formula & symmetry & system & functional & remark & result & measured \\
\hline
CaTiSeO$_{6}$ & P312 & on the lattice of CaGeSeO6 & r2SCAN & - & bulk modulus 141 GPa & - \\
C$_{5}$H$_{10}$CdN$_{4}$O$_{4}$S$_{2}$ & P2$_{1}$2$_{1}$2$_{1}$ & at 2 GPa & r2SCAN+D3(BJ) & - & calculated band gap 4.28 eV & - \\
Cs$_{3}$SF & Pm$\bar{3}$m & on the lattice of Rb3SF & G0W0+BSE & - & reflectance at 589 nm 11.13 %; refractive index at 589 nm 2.001 & - \\
Pt2Ni & P-3m1 & - & PBEsol & - & formation energy -0.04 eV/atom & - \\
In$_{4}$Al$_{2}$N$_{3}$As$_{3}$ & P3m1 & at 6 GPa & r2SCAN & - & change in volume -5.884 % & - \\
TaVCo$_{3}$Cu & R3m & - & PBEsol & - & lowest optical phonon at the zone centre (negative if imaginary) -85.42 cm⁻¹ & - \\
Mn$_{2}$AgAl$_{3}$ & P4/mmm & -4.5% uniaxial strain along [001], other dimensions held & PBEsol & - & density of states within about 0.2 eV of the Fermi level 0.550 states/eV per atom; spin polarisation near the Fermi level -41.90 %; largest spin moment on one atom 1.880 μB; magnetocrystalline anisotropy (positive for an easy axis) 0.083 meV/atom; magnetocrystalline anisotropy per volume (positive for an easy axis) 1.018 MJ/m³; orbital moment of the most magnetic element 0.030 μB & - \\
NiAs-type VS & P63/mmc & at 10 GPa & PBEsol & - & volume 12.1 Å³/atom & VS (P63/mmc) at ambient pressure: volume 14.21 Å³/atom (diffraction) \\
Ni3Cu7 & Cm & - & BEEF-vdW & - & density of states within about 0.2 eV of the Fermi level 0.568 states/eV per atom & - \\
C$_{31}$H$_{19}$N$_{3}$ & Cc & at 1.5 GPa & r2SCAN+D3(BJ) & - & calculated smallest direct gap 2.415 eV & - \\
CrAs2 & Pa-3 & - & PBEsol+SOC & doubtful: it includes the strain energy of another functional's geometry & energy relative to the C2/m structure 315.2 meV/atom & - \\
SO3 & P-421c & - & r2SCAN+D3(BJ) & - & density 2.566 g/cm³; mean distance to the nearest neighbour 1.455 Å; lattice constant a 9.198 Å; lattice constant c 4.898 Å; mean distance from the S site to its 2 nearest neighbours 1.400 Å & SO3 (γ, Pna21): density 2.29 g/cm³ \\
TaPt$_{2}$Se$_{3}$Te$_{3}$ & P3m1 & - & r2SCAN+rVV10 & - & formation energy -0.46 eV/atom & - \\
Li8WSe3O16 & P2 & - & HSE06 & - & calculated smallest direct gap 4.375 eV; median energy of the optical transitions 11.59 eV & - \\
Mg$_{2}$Ge$_{2}$S$_{3}$Se & R$\bar{3}$m & - & PET-OMat-S (machine-learned potential) & - & lowest optical phonon at the zone centre (negative if imaginary) -33.69 cm⁻¹ & - \\
CrIr$_{3}$ & Pm$\bar{3}$m & +2.25% shear strain between [110] and [001] & HSE06 & - & density of states within about 0.2 eV of the Fermi level 0.518 states/eV per atom; spin polarisation near the Fermi level 40.75 %; largest spin moment on one atom 2.909 μB & - \\
CaLi & Pm-3m & - & v2-sregTM & - & calculated band gap 0.00 eV & - \\
BeAu2SiTeSe3 & P1 & on the lattice of BeAg2SiTeSe3 & HSE06 & - & calculated smallest direct gap 1.719 eV & - \\
K$_{2}$Mg$_{2}$SbBi & I$\bar{4}$m2 & - & optPBE-vdW & doubtful: it includes the strain energy of another functional's geometry & formation energy -0.59 eV/atom & - \\
MnRh$_{5}$Ga$_{6}$ & Immm & - & PET-OMat-S (machine-learned potential) & without LO-TO splitting & highest zone-center phonon frequency 242 cm-1 & - \\
scandium niobate & I4$_{1}$/amd & - & SCAN & - & hole mass (harmonic mean over directions) 1.372 m_e & - \\
MgCdGe & F-43m & +2.25% uniaxial strain along [111] & HSE06 & - & energy relative to the unstrained cell 2.857 meV/atom; uniaxial stress, positive in tension 2.075 GPa & - \\
RuFeCoGa & P4/nmm & - & PBEsol & - & density of states within about 0.4 eV of the Fermi level 0.663 states/eV per atom; spin polarisation near the Fermi level 21.82 %; largest spin moment on one atom 2.756 μB; energy relative to the F-43m order -24.86 meV/atom & - \\
strontium hafnium sulfide & Cmcm & - & HSE06 & - & calculated smallest direct gap 1.784 eV & - \\